Simulation summary

We ran HSE06@PBE on the (11-20) surface of Zn2SSe (R3m) (7.8 Å film) and found that its CBM depth below vacuum is 3.31 eV. We ran PBE on a (001)-oriented surface of gamma-SnF2 (6.2 Å thick layer) and found that its CBM depth below vacuum is 2.95 eV. We ran r²SCAN+D3(BJ) on a two-dimensional crystal of HfZrS4 (No. 12) (number of layers: 1) and found that its CBM depth below vacuum is 5.21 eV. Experiment gives the (110) surface of ZnSe (F-43m) an electron affinity of 4.12 eV ((110) face, photoemission ionisation energy minus band gap). We ran HSE06@PBE on a (110)-oriented surface of zinc-blende ZnSe (12.0 Å thick layer) and found that its CBM depth below vacuum is 3.66 eV. We ran PBE on a neutral missing sulfur atom in a sheet of WS2 (in-plane strain ε_xx = ε_yy = +1.2%, 36 atoms per cell) and found that its CBM depth below vacuum is 4.37 eV. As measured, the (10-10) surface of ZnO (P63mc) has an electron affinity of 4.6 eV (single crystal, (10-10) face, sputtered and annealed, extrapolated to time zero after annealing, ARUPS). When the (10-10) surface of wurtzite ZnO (P63mc) (14.2 Å film) is calculated with PBEsol, the CBM depth below vacuum is 4.74 eV. We ran SCAN on the (110) surface of SnTiO4 (I41md) (9.5 Å film) and found that its CBM depth below vacuum is 5.44 eV. When a (110)-oriented surface of ZrPtSi (No. 216) (10.7 Å thick layer) is calculated with SCAN, the CBM depth below vacuum is 3.82 eV. We ran PBEsol on the (010) surface of Ta2S5 (Pmmn) (7.5 Å film) and found that its CBM depth below vacuum is 5.35 eV. When the (11-20) surface of SrCaO2 (P-6m2) (3.4 Å film) is calculated with PBE+D3(BJ), the CBM depth below vacuum is 1.14 eV. We ran PBEsol on the (11-20) surface of Cd2SeTe (P3m1) (6.7 Å film) and found that its CBM depth below vacuum is 3.91 eV. Experimentally, CdTe (F-43m) has an electron affinity of 4.5 eV (300 K). We ran PBE+D3(BJ) on a (11-20)-oriented surface of hexagonal CdTe (13.8 Å thick layer) and found that its CBM depth below vacuum is 3.89 eV. We ran LDA on a (11-20)-oriented surface of InAlN2 (No. 156) (5.0 Å thick layer) and found that its CBM depth below vacuum is 4.65 eV. When a (11-20)-oriented surface of TiSiC2 (No. 160) (9.6 Å thick layer) is calculated with HSE03, the CBM depth below vacuum is 3.22 eV. We ran r2SCAN on a (001)-oriented surface of orthorhombic perovskite BaCeO3 (No. 62) (6.2 Å thick layer) and found that its CBM depth below vacuum is 2.66 eV. When a (101)-oriented surface of Bi2O2Se (No. 139) (3.7 Å thick layer) is calculated with PBE+D4, the CBM depth below vacuum is 3.42 eV. When a two-dimensional crystal of Sb4Se3Te3 (No. 12) (2L) is calculated with SCAN, the CBM depth below vacuum is 4.64 eV. We ran PBEsol on a (010)-oriented surface of TaVO5 (No. 11) (9.3 Å thick layer) and found that its CBM depth below vacuum is 5.30 eV. We ran PBEsol on a two-dimensional crystal of InTaP2Br2 and found that its CBM depth below vacuum is 5.43 eV. When a (010)-oriented surface of SnGe2C3 (No. 44) (10.0 Å slab, dangling bonds saturated with H) is calculated with PBEsol, the CBM depth below vacuum is 2.44 eV. When a (111)-oriented surface of antifluorite Mg2Si (7.3 Å thick layer) is calculated with HSE06@PBE, the CBM depth below vacuum is 2.46 eV. We ran LDA on a (110) film of CdSe (about 9 Å thick, with S for the outermost Se) and found that its CBM depth below vacuum is 4.90 eV. When a (100) film of In3PAsSb (about 9 Å thick ({100} on the underlying tetragonal axes), with Bi for the outermost As) is calculated with revPBE, the CBM depth below vacuum is 3.84 eV. When a (11-20)-oriented surface of ilmenite CdSnO3 (8.2 Å thick layer) is calculated with r2SCAN, the CBM depth below vacuum is 5.36 eV.